Simulation summary

optB88-vdW run on AuCu4 (Immm), neutral Au-on-Cu antisite (next to 1 Au and 11 Cu), 35-atom cell finished: N(E) within ~0.4 eV of EF = 0.289 states/eV per atom
LAK run on Y2IrRh3Ge4 (P-4m2, no. 115), neutral native iridium interstitial, 30-atom cell finished: N(E) within ~0.4 eV of EF = 0.381 states/eV per atom
PBEsol run on La2Au3ZnGa4 (P-4m2, no. 115) finished: N(E) within ~0.4 eV of EF = 0.464 states/eV per atom
HSE12 run on Hf3In4 (P4/mbm, no. 127) finished: N(E) within ~0.4 eV of EF = 0.453 states/eV per atom
r2SCAN run on Nb2PtSi2 (C2/m, no. 12), neutral oxygen interstitial, 30-atom cell (remark: doubtful: the average over energy may be far from the value at the Fermi level itself, and can even change the other way) finished: N(E) within ~0.4 eV of EF = 0.412 states/eV per atom
HISS run on HfNb3WC5 (R3m, no. 160) finished: N(E) within ~0.4 eV of EF = 0.222 states/eV per atom
r2SCAN run on MgIn5Se8 (I-4m2) finished: N(E) within ~0.4 eV of EF = 0.213 states/eV per atom
PBEsol run on Ca4Au5Si3 (Cm, no. 8), neutral silicon vacancy (site 1 of 3), 36-atom cell finished: N(E) within ~0.4 eV of EF = 0.364 states/eV per atom
PBEsol run on Sr2Rh3Pt (R-3m), neutral Rh-on-Pt antisite, 24-atom cell finished: N(E) within ~0.4 eV of EF = 1.024 states/eV per atom
LDA run on BaGa4Al3 (P4/mmm, no. 123) finished: N(E) within ~0.4 eV of EF = 0.293 states/eV per atom
r²SCAN+SOC run on ZrTa2 (Fd-3m), neutral Zr vacancy, 24-atom cell finished: N(E) within ~0.4 eV of EF = 1.262 states/eV per atom
PBEsol run on Y3Pt12Ga (P4/mmm, no. 123), neutral platinum vacancy (site 4 of 5), 32-atom cell finished: N(E) within ~0.4 eV of EF = 0.590 states/eV per atom
r2SCAN run on Ag2ZnF5 (Cc) finished: N(E) within ~0.4 eV of EF = 0.437 states/eV per atom
PBEsol run on ScMnAlS4 (Imma, no. 74) finished: N(E) within ~0.4 eV of EF = 0.223 states/eV per atom, largest atomic spin magnetic moment = 4.133 Bohr magnetons
PBEsol run on Nb6WZn (I4/mmm, no. 139), gallium atom occupying a zinc lattice site, 1 in 4 finished: N(E) within ~0.4 eV of EF = 0.970 states/eV per atom
r2SCAN run on Fe3Pt2Ni5 (P4/mmm, no. 123), aluminum atom occupying a nickel lattice site (site 2 of 3), 20% Al finished: N(E) within ~0.4 eV of EF = 0.780 states/eV per atom, spin polarization around the Fermi energy = -55.64 %, net spin magnetization integrated over the cell = 11.62 Bohr magnetons, largest atomic spin magnetic moment = 3.076 Bohr magnetons
r²SCAN+SOC run on Ca5Ga2Al (Fmmm, no. 69) finished: N(E) within ~0.4 eV of EF = 0.735 states/eV per atom
rVV10 run on Hf2TiSSe5 (Cm, no. 8), phosphorus atom occupying a selenium lattice site (site 5 of 5), 1 in 15 finished: N(E) within ~0.4 eV of EF = 0.205 states/eV per atom
r2SCAN run on MgLa2CoC (P4/mmm, no. 123), iron atom occupying a cobalt lattice site, 1 in 6 finished: N(E) within ~0.4 eV of EF = 0.626 states/eV per atom
HSE06 run on NiAgCuAl4 (Pm, no. 6) finished: N(E) within ~0.4 eV of EF = 0.263 states/eV per atom, enthalpy of mixing ΔH_mix from the R3m end members Ag2CuAl4 and Ni2CuAl4 = 35.60 meV per atom
rSCAN run on AuNiSb (F-43m, no. 216), silver atom occupying a gold lattice site, 1 in 8 finished: N(E) within ~0.4 eV of EF = 0.532 states/eV per atom
PBEsol run on MoZn3 (Pm-3m) finished: N(E) within ~0.4 eV of EF = 0.314 states/eV per atom
MS0 run on orthorhombic PtSi (Pnma, no. 62), palladium atom occupying a silicon lattice site, 1 in 16 finished: N(E) within ~0.4 eV of EF = 0.217 states/eV per atom
vdW-DF-cx run on MgTiPd (P4/nmm, no. 129), tantalum atom occupying a titanium lattice site, 1 in 8 finished: N(E) within ~0.4 eV of EF = 0.573 states/eV per atom
HSE06 run on Zr2Al3 (Fdd2), In substituting for Al (10-fold site), 1 in 18 finished: N(E) within ~0.4 eV of EF = 0.415 states/eV per atom
HISS run on Mo2CoNiSi2 (R3m, no. 160), tin atom occupying a silicon lattice site (4-fold site), 1 in 8 (remark: doubtful: the k-mesh, or the interpolation on it, may be too coarse) finished: N(E) within ~0.4 eV of EF = 0.478 states/eV per atom
r²SCAN+SOC run on WC-type NbN, cadmium atom occupying a niobium lattice site, 1 in 18 finished: N(E) within ~0.4 eV of EF = 0.205 states/eV per atom
BEEF-vdW run on NiPt (C2/m, no. 12) finished: N(E) within ~0.4 eV of EF = 1.426 states/eV per atom, spin polarization around the Fermi energy = -45.17 %, largest atomic spin magnetic moment = 0.759 Bohr magnetons; vs measured: Ni0.5Pt0.5 (alloy, Fm-3m): ordered moment 0.28 μB (for Ni, magnetic diffuse neutron scattering)
r²SCAN+D3(BJ)+SOC run on MgZrPd (P31m, no. 157), neutral palladium vacancy (9-fold site), 27-atom cell (remark: doubtful: the average over energy may be far from the value at the Fermi level itself, and can even change the other way) finished: N(E) within ~0.4 eV of EF = 0.812 states/eV per atom
r2SCAN run on NbRu3Si2 (P4/mmm, no. 123), molybdenum atom occupying a niobium lattice site, 1 in 4 finished: N(E) within ~0.4 eV of EF = 0.505 states/eV per atom
HSE03 run on Mg2RuSn (P63/mmc), neutral Mg-on-Ru antisite, 32-atom cell (remark: doubtful: the average over energy may be far from the value at the Fermi level itself, and can even change the other way) finished: N(E) within ~0.4 eV of EF = 0.472 states/eV per atom
HSE06 run on MnZnFe4O8 (F-43m, no. 216), neutral antisite manganese on the iron sublattice, 28-atom cell finished: N(E) within ~0.4 eV of EF = 0.000 states/eV per atom, net spin magnetization integrated over the cell = 21 Bohr magnetons, largest atomic spin magnetic moment = 4.052 Bohr magnetons